Calculated properties

Calculations on Sc2PN in P4/mmm, no. 123 (pressurized to 1.5 GPa) with MS-PBEl yield a volume of 15.4 Å³ per atom. Calculations on rock-salt barium telluride in Fm-3m, no. 225 (pressurized to 1 GPa) with PBEsol yield a volume of 40.8 Å³ per atom. Experiment gives BaTe (Fm-3m) at ambient pressure a volume of 42.62 Å³/atom (diffraction).